DFT results

GGA-PBE gives the (110) facet of Ru2IrAg (Pmmm) (d_slab = 8.9 Å) a work function of 5.0 eV. PET-MAD-S 1.6+D3(BJ) (machine-learned potential) gives InGaSe2 (Cm) a volume of 27 Å³/atom. revPBE predicts that a sheet of Ge2CrWTe6 (remark: doubtful) has a work function of 4.6 eV. GGA-PBE gives the (001) surface of AuIn2Sn2 (C2/m) (19.1 Å film) a work function of 4.0 eV. GGA-PBEsol predicts that B20 nickel monosilicide (P213) has a density of states within about 0.2 eV of the Fermi level of 0.341 states/eV per atom. LDA gives WMoN2 (P3m1) a density of states within about 0.2 eV of the Fermi level of 0.616 states/eV per atom, a shear modulus (Hill average) of 69.78 GPa, a Young's modulus (Hill average) of 194.7 GPa, an elastic constant C11 of 370.3 GPa, an elastic constant C12 of 206.1 GPa and an elastic constant C13 of 284.0 GPa. revPBE gives the (110) facet of CoCu2 (I4/mmm) (d_slab = 3.5 Å) a net moment of 0.6 μB/atom. GGA-PBE gives the (110) facet of tetragonal tungsten disilicide (d_slab = 11.4 Å) a surface energy of 2.3 J/m2. SevenNet-0+D3(BJ) (machine-learned potential) gives YTaO4 (yttrium tantalate) (P21/c) a bulk modulus of 176 GPa. GGA-PBEsol predicts that the (110) facet of Ti2HfCN2 (I4/mmm) (d_slab = 6.6 Å) (remark: doubtful: it includes the strain energy of another functional's geometry) has a surface energy of 1.6 J/m2. SevenNet-0+D3(BJ) (machine-learned potential) predicts that Ga3AsP2O12 (C2) has a shear modulus (Hill average) of 25.17 GPa, a Young's modulus (Hill average) of 61.73 GPa, a highest zone-centre vibration of the computed cell of 1120 cm⁻¹, an energy of mixing from GaPO4 and GaAsO4 in the P3121 structure of 1.690 meV/atom, a Poisson's ratio (Hill average) of 0.226 and a longitudinal speed of sound in a polycrystal of 4.361 km/s. r2SCAN+rVV10 predicts that the (100) facet of Hf3ZrN4 (Imm2) (d_slab = 6.3 Å) has a density of states within about 0.2 eV of the Fermi level of 0.513 states/eV per atom. LAK gives CoPt2NiSi4 (Pm) a density of states within about 0.4 eV of the Fermi level of 0.247 states/eV per atom. SevenNet-l3i5 (machine-learned potential) gives a neutral interstitial hydrogen atom (H_i) in BaCd2Sb2 (P-3m1) (30-site supercell, all Δμ = 0 relative to the elemental phases) a defect formation energy of 0.2 eV. In the lab, AlSb (zincblende, F-43m) shows a smallest direct gap of 2.3 eV (295 K, critical point E0, electroreflectance). HSE06@PBE gives wurtzite aluminum antimonide a calculated smallest direct gap of 1.514 eV. vdW-DF-cx gives the (010) facet of RbKLa2Te4 (C2/m) (d_slab = 4.7 Å) an ionization energy of 4.8 eV. In experiments on undoped MgTiO3 (R-3), the band gap is 3.7 eV (298 K). GGA-PBE gives a substitutional nitrogen impurity at the oxygen site (N_O) in geikielite (magnesium titanate) (4.17% N-doped) a calculated widest gap near the Fermi level of 2.042 eV and a calculated gap between filled and empty levels of 0.984 eV. GGA-PBEsol gives Ag2In5 (C2/m) a lattice constant a of 10.08 Å, a lattice constant b of 4.339 Å, a lattice constant c of 7.206 Å, a density of 8.449 g/cm³, a mean distance to the nearest neighbour of 3.056 Å and a β of the conventional cell of 99.96 °. GGA-PBEsol predicts that the (010) facet of Pb2ZrTiO6 (PZT 50/50) (Amm2) (d_slab = 8.0 Å) has a mean distance to the nearest neighbour of 2.017 Å, a distance between the film's outermost nuclei of 7.741 Å and a shortest distance between two atoms of 1.787 Å. LAK predicts that spinel MgRh2O4 (Fd-3m) has a calculated widest gap near the Fermi level of 1.799 eV and a calculated gap between filled and empty levels of 1.799 eV. GGA-PBEsol gives In4GaAsPSb3 (Cm) an energy of formation of -0.1 eV/atom. GGA-PBEsol gives In5Sn (C2/m) a volume of 25 Å³/atom. WC gives the (100) facet of FeCoB2 (Pmn21) (d_slab = 7.5 Å) a net moment of 0.3 μB/atom. As measured, Fe (δ, Im-3m) has a mean surface energy of 1.91 J/m² (at melting point, in argon, zero creep). PET-OMat-S (machine-learned potential) gives the (111) facet of bcc iron (d_slab = 4.0 Å) a surface energy of 2.7 J/m2. GGA-PBEsol gives the (010) facet of FeCoNi (Imm2) (d_slab = 8.8 Å) a net moment of 1.7 μB/atom. MACE-MPA-0 (machine-learned potential) gives the (100) surface of WMo (Cmmm) (11.1 Å film) a surface energy of 3.6 J/m2. When GaAl3O6 (alloy, R-3c) is measured, the band gap is 7.88 eV (film, XPS energy-loss onset). HSE06@PBE gives a neutral gallium antisite on the aluminum site (Ga_Al) (site 2 of 3) in GaAl3O6 (R3) (40-atom simulation cell) a calculated widest gap near the Fermi level of 6.138 eV and a calculated gap between filled and empty levels of 6.138 eV. LDA gives the (11-20) facet of TaSi2C3 (P3m1) (d_slab = 4.7 Å) a work function of 4.7 eV. LDA predicts that a neutral selenium antisite on the sulfur site (Se_S) (site 4 of 6) in Mo4S6TeSe (Cm) (24-site supercell, all Δμ = 0 relative to the elemental phases) has a defect formation energy of 0.8 eV. GGA-PBE predicts that the (110) facet of ZrPtGe (F-43m) (d_slab = 8.7 Å) (remark: doubtful: it includes the strain energy of another functional's geometry) has a surface energy of 1.9 J/m2. GGA-PBE predicts that the (11-20) surface of MgZnO2 (R-3m) (4.5 Å film) has an ionization energy of 4.0 eV. GGA-PBE predicts that the (100) facet of Al3Sb2P (Cmc21) (d_slab = 12.5 Å) has an electron affinity of 3.9 eV.